First-principles data

compound & symmetry & case & method & remark & result & experiment \\
\hline
Mg$_5$In$_2$Sn$_2$ & #12 & - & PET-MAD-S 1.6 (machine-learned potential) & - & enthalpy of formation -0.10 eV per atom & - \\
ZrNi$_3$Ge$_2$ & #194 & - & OFR2 & - & mean density of states in a window of roughly ±0.4 eV centred on E$_F$ 0.634 states/eV per atom & - \\
CdGa$_2$SnO$_6$ (001) & #15 & 5.5-Å-thick slab & r2SCAN & - & surface energy γ 0.82 J/m² & - \\
Hf$_5$Fe$_4$Ga & #123 & - & PBEsol & - & lowest optical-branch frequency at the BZ center (negative for an imaginary mode) 43.05 1/cm & - \\
AgIn5 & - & (110) film, about 9 Å thick, with Zn for the outermost In & r2SCAN & - & work function φ 4.12 eV & - \\
Sc2PTe2 & R-3m & sheet, 3 layers & r2SCAN-L & - & computed band gap E$_g$ 0.00 eV & - \\
413 MAX phase Ti$_4$AlN$_3$ & - & Mn$_\text{Ti}$ (3-fold site), 12.5% Mn substitution & r2SCAN & doubtful: the cell isn't fully relaxed & computed HOMO-LUMO gap 0.000 eV & - \\
CsIF6 & R-3 & - & PBEsol & - & lowest optical-branch frequency at the BZ center (negative for an imaginary mode) 31.96 1/cm & - \\
HfZr2TiS8 & P1 & Br substituting for S (site 8 of 8), 1 in 16 & SevenNet-l3i5+D3(BJ) (machine-learned potential) & - & substitution energy E$_{sub}$ -0.16 eV & - \\
ZrTi$_2$Sn$_2$S$_{10}$ & #12 & atomically thin sheet, 1-layer & r2SCAN+D3(BJ) & - & electron affinity 5.83 eV & - \\
gallium tantalate (010) & #60 & 5.8-Å-thick slab & HISS & - & computed band gap E$_g$ 6.38 eV & bulk GaTaO4 (P2/c): band gap 4.61 eV (powder, diffuse reflectance) \\
LaAuPH & #156 & - & PET-OMat-S+D3(BJ) (machine-learned potential) & - & bulk modulus K 91 GPa & - \\
Ga$_8$Al$_3$ (100) & #12 & 4.3-Å-thick slab & PBEsol+SOC & doubtful & mean density of states in a window of roughly ±0.2 eV centred on E$_F$ 0.480 states/eV per atom & - \\
RuCoPbO$_6$ (11-20) & #149 & 7.6-Å-thick slab & r2SCAN & doubtful & IP 6.21 eV & - \\
BeO & P42/mnm & Au substituting for Be, 1 in 32 & r2SCAN+D3(BJ)-ATM & - & M$_{tot}$ per cell 1 Bohr magnetons; highest spin moment of any atom 0.452 Bohr magnetons & - \\
Pd$_5$Al$_3$ & #55 & Ga$_\text{Al}$ (8-fold site), site fraction 1/12 & r2SCAN & - & substitution energy E$_{sub}$ 0.59 eV & - \\